formula; space group; theory; bulk modulus [GPa]; measured
tetragonal LiZnGaAs₂; P4̄m2, #115; r2SCAN; 65; -
hexagonal CaY₂Cu₁₅; P6/mmm, #191; r2SCAN; 116; -
monoclinic Pb₃(AsO₄)₂; P2₁/c, #14; r2SCAN; 48; -
triclinic SnTa₂MoSe₃S₃; P1̄, #2; r2SCAN; 66; -
trigonal MgH₂Te₂; P3̄m1, #164; r2SCAN+rVV10; 17; -
tetragonal Hf₂Pt₂InSb; P4̄m2, #115; PBEsol; 150; -
cubic Ac₂Sn₂O₇; Fd3̄m, #227; r2SCAN; 163; -
trigonal CuInAs₂Se₆; P31c, #159; r2SCAN; 21; -
hexagonal HfSn₄Ta₃S₈; P6₃/mmc, #194; r2SCAN+rVV10; 80; -
tetragonal Cu₃BeTe₄; I4̄2m, #121; r2SCAN+rVV10; 64; -
orthorhombic Sc₂ZrN₃; Immm, #71; r2SCAN; 231; -
trigonal Ag₂SnCl₆; P3̄1m, #162; r2SCAN+rVV10; 48; -
Ga2OF4; P-1; r2SCAN+rVV10; 106; -
tetragonal ordered TaNiIn₀.₅Ga₀.₅; P4̄m2, #115; r2SCAN; 170; -
trigonal Ga₃S₄; P3̄m1, #164; r2SCAN; 26; -
YIn5O2; P-3m1; r2SCAN; 47; -
triclinic ordered Sr₀.₂₅Ca₀.₇₅SbS₂F; P1, #1; r2SCAN+rVV10; 31; -
ZnIn2GeN4; I-42m; r2SCAN+rVV10; 162; -
Au5Pb; P6/mmm; PBEsol; 123; -
SnTe; R3m; r2SCAN+rVV10; 37; SnTe (cubic, Fm-3m): bulk modulus 43.3 GPa (single crystal, 250 K, from single-crystal elastic constants)
hexagonal BaNb₃O₆; P6̄2m, #189; r2SCAN; 124; -
orthorhombic ZnAlSbTe; Pmn2₁, #31; r2SCAN; 52; -
Ca2Pr4Zn3; I4/mmm; r2SCAN; 35; -
tetragonal TaB₂; I4₁/amd, #141; r2SCAN; 321; TaB2 (AlB2-type hexagonal, P6/mmm): bulk modulus 336.3 GPa (powder, equation of state from high-pressure X-ray diffraction)
tetragonal KGaTe₂; I4/mcm, #140; r2SCAN; 21; -
tetragonal Li₂HfPt₂Au; P4/mmm, #123; r2SCAN; 124; -
hexagonal DyNbB₄; P6/mmm, #191; PBEsol; 234; -
rhombohedral AlSiCN; R3m, #160; r2SCAN; 217; -
tetragonal SrMg₂Ag₄; I4/mmm, #139; r2SCAN; 57; -
tetragonal HfTaSi₂AsSe; P4mm, #99; PBEsol; 146; -
monoclinic Ba₄Ca₂Sn₉O₂₄; C2/m, #12; r2SCAN; 111; -
cubic HfMnFe₄; F4̄3m, #216; r2SCAN; 136; -